{"compound": "AgPt", "space_group": "P-3m1, trigonal", "method": "DFT (r2SCAN)", "phonon contribution to the basal-plane electrical resistivity at room temperature [μΩ-cm]": 6.404, "c-axis resistivity due to electron-phonon scattering at room temperature [μΩ-cm]": 7.662, "EPC constant λ": 0.294, "mean free path of electrons at room temperature [nm]": 15.76}
{"compound": "In4AuPd", "space_group": "P4/mmm, tetragonal", "method": "HSEsol", "minimum optical phonon frequency ω_min at the Γ point (imaginary modes negative) [cm-1]": 72.12}
{"compound": "Ga4ScN5", "space_group": "I4/m, tetragonal", "method": "DFT (PBEsol)", "Hill shear modulus [GPa]": 136.7, "E_VRH [GPa]": 339.7, "elastic stiffness c11 [GPa]": 393.9, "elastic stiffness c12 [GPa]": 139.8, "elastic stiffness c13 [GPa]": 153.2}
{"compound": "low cristobalite (silicon(IV) oxide)", "system": "+2% uniaxial strain along [001]", "method": "non-SCC DFTB (tight binding)", "atomic volume [Å³/atom]": 13.9, "experiment": "unstrained SiO2 (P41212): volume 14.27 Å³/atom (296 K, diffraction)"}